Crystal, Space group, Theory, Result, observed
BaB2C8, Cm, DFT-HSE06, theoretical minimum direct band gap 0.64 eV; theoretical density 2.88 g/cm3; decomposition energy ΔEd (compound minus competing phases) 2 meV/atom, -
hexagonal antiperovskite BiBa₃N, -, DFT-HSE06, theoretical minimum direct band gap 1.45 eV, -
Be₂IrTa, F-43m, DFT-HSE06, theoretical minimum direct band gap 1.93 eV; theoretical density 12.79 g/cm3; decomposition energy ΔEd (compound minus competing phases) 222 meV/atom, -
ZnCu₂GeTeS₃, Cm, DFT-HSE06, theoretical minimum direct band gap 1.13 eV, -
CdHgLi₂Rb₂S₄, P-4m2, DFT-r2SCAN, theoretical minimum direct band gap 1.89 eV, -
PN2H, P212121, DFT-HSE06, theoretical minimum direct band gap 6.21 eV, -
AlGaO₃, R3c, DFT-HSE06, theoretical minimum direct band gap 5.97 eV; theoretical E_gap with SO coupling 5.88 eV, "AlGaO3 (alloy, R-3c): band gap = 6.45 eV (film, XPS energy-loss onset)"
FeF₄, I4₁md, DFT-HSE06, theoretical minimum direct band gap 3.74 eV; theoretical density 3.42 g/cm3; decomposition energy ΔEd (compound minus competing phases) 98 meV/atom, -